| formula | space group | system | functional | remark | result | expt. |
|---|---|---|---|---|---|---|
| Cd1 Mg1 S2 | P3m1 | - | PBEsol | - | cell volume per atom 24 Å3/atom | - |
| Ca1 Ga1 O6 Sr1 Ta1 | I-4 | under biaxial strain of +3.6% in the (001) plane, other dimensions fixed | PBEsol | doubtful | orientationally averaged effective hole mass (harmonic average) 2.066 m_e | - |
| cubic perovskite GeTiO3 | - | - | WC | - | Voigt–Reuss–Hill shear modulus 88.66 GPa; Young's modulus (Voigt–Reuss–Hill average) 231.4 GPa; elastic stiffness c11 344.2 GPa; elastic stiffness c12 124.6 GPa; elastic stiffness c44 76.82 GPa | - |
| Hf1 N1 Ti1 | Cmmm | -3% (100) biaxial strain | PBEsol | - | longest N–neighbour distance in the first coordination sphere 2.144 Å; strain perpendicular to the (100) plane 1.722 % | - |
| Pb2SSe | R-3m | - | MACE-MPA-0 (machine-learned potential) | - | cell volume per atom 29 Å3/atom | - |
| Co2 Fe1 Ni1 | Cmmm | -0.5% (001) biaxial strain | PBE | - | computed band gap 0.0 eV | - |
| Ni4 O5 Zn1 | Immm | +3% (001) biaxial strain | rigid-ion Morse (force field) | - | total energy per atom referenced to zero strain 18.68 meV per atom; average in-plane stress (tensile positive) 10.42 GPa | - |
| As2 S1 Te2 | R3m | - | PBEsol+D3(BJ) | doubtful: the gap is so narrow that the bands may be inverted | orientationally averaged effective hole mass (harmonic average) 0.042 m_e | - |
| Ge1 Si3 | P-4m2 | - | PBEsol | - | cell volume per atom 21 Å3/atom | - |
| Ba1 Cl1 I1 | F-43m | - | PBEsol | - | lattice constant a 7.798 Å; theoretical density 4.198 g/cm3; average nearest-neighbor distance 3.377 Å | Ba1 Cl1 I1 (Pnma): density = 4.6 g/cm³ (Eu-doped) |
| Hf3 S8 Zr1 | P-42m | - | SevenNet-0 (machine-learned potential) | - | cell volume per atom 20 Å3/atom | - |
| Al1 Ga1 Ge2 Mn2 | P4mm | -0.8% (110) biaxial strain | PBE | doubtful: it includes the strain energy of another functional's geometry | total energy per atom referenced to zero strain 8.624 meV per atom | - |
| AgCoAl | R3m | - | PBE | - | DOS near EF (about ±0.2 eV) 0.669 states/eV per atom; mean Fermi speed 3.317 10⁵ m/s; DOS spin polarization near EF -44.43 %; maximum site-projected spin moment 1.245 μ_B | - |
| hexagonal Li3P | P6_3/mmc | +1% (11-20) biaxial strain | PBEsol | - | cell volume per atom 15 Å3/atom | unstrained Li3P (P63/mmc): volume = 14.63 Å³/atom (167 K, diffraction) |
| Ga1 N2 Sc1 | R-3m | - | PBEsol | without LO-TO splitting | maximum zone-center phonon frequency (no LO-TO splitting) 639 cm-1 | - |
| Rb2K2PCl | R-3m | - | PBE | doubtful | DOS near EF (about ±0.2 eV) 0.200 states/eV per atom | - |
| ZrSn3S8 | R-3m | - | PET-OMAD-S+D3(BJ) (machine-learned potential) | - | min. optical phonon freq. at Γ (imag. as negative) 41.19 cm-1 | - |
| In1 P1 S4 | I-4 | -2% (001) biaxial strain | LDA | - | total energy per atom referenced to zero strain 1.552 meV per atom; average in-plane stress (tensile positive) -0.476 GPa | - |
| Nb2O5 | Pmmn | +2.4% biaxial strain in the (001) plane | SevenNet-l3i5 (machine-learned potential) | - | cell volume per atom 15 Å3/atom | unstrained Nb2O5 (C2/c): volume = 11.91 Å³/atom (diffraction) |
| Re1 S4 W1 | - | 2D sheet, in-plane uniaxial ε = +2%, ⊥ shortest lattice translation, other dimensions kept constant | LDA | - | workfunction 4.7 eV | - |
| S1 Se1 W1 | - | 2D sheet | PBE+SOC | doubtful | electron affinity χ 3.4 eV | - |
| O5 Ta2 | Pbam | - | LDA | - | formation enthalpy -3.1 eV per atom | O5 Ta2 (phase not stated): formation enthalpy = -3.09 eV/atom (298 K) |
| Ag1 Cu1 Se1 | Cmcm | - | HSE06 | - | computed minimum vertical band gap 0.763 eV | - |
| spinel Co2TiO4 | Fd-3m | at 10 GPa | PBEsol | - | DOS near EF (about ±0.4 eV) 0.667 states/eV per atom; DOS spin polarization near EF -86.71 %; maximum site-projected spin moment 2.429 μ_B | Co2TiO4 (alloy, Fd-3m) at ambient pressure: ordered moment = 2.11 μB (for Co, 1.6 K, neutron powder diffraction) |